First-principles data

Formula; Symmetry; System; Functional; Remark; Result; experimental value
tetragonal WCaO₄; -; -; PBEsol; -; "min. optical phonon freq. at Γ (imag. as negative) 76.65 cm-1; ⟨ε_∞⟩ 3.929; orientationally averaged refractive index in the long-wavelength limit 1.982; optical anisotropy Δn (n_e − n_o) 0.021"; electronic permittivity 3.75 (scheelite, along c), refractive index 1.92 (at 430 nm), size of the birefringence 0.017 (scheelite, at 589 nm)
W2CoIr3; R-3m; on the lattice of Nb2CoIr3; PBEsol+DMFT; -; "maximum long-time d-shell magnetic moment in the paramagnetic phase 0.646 μ_B; largest equal-time local magnetic moment of any d shell 1.573 μ_B; effective mass enhancement 1.306"; -
MoNaCsCl₆; #149; -1.2% biaxial strain in the (0001) plane; MACE-MPA-0 (machine-learned potential); without LO-TO splitting; highest phonon wavenumber at q = 0 (without LO–TO splitting) 306 cm-1; -
layered CoLiO₂; -; -; PBEsol; -; "min. optical phonon freq. at Γ (imag. as negative) 246.2 cm-1; average κ_L at 300 K 28.68 W m⁻¹ K⁻¹; κ_ph(300 K) perpendicular to the c axis 39.45 W m⁻¹ K⁻¹; c-axis lattice thermal conductivity at 300 K 7.146 W m⁻¹ K⁻¹; mean phonon thermal conductivity κ_ph at 300 K, excluding phonon-isotope scattering 29.19 W m⁻¹ K⁻¹"; thermal conductivity 4 W/(m K) (polycrystal, 280 K, steady-state)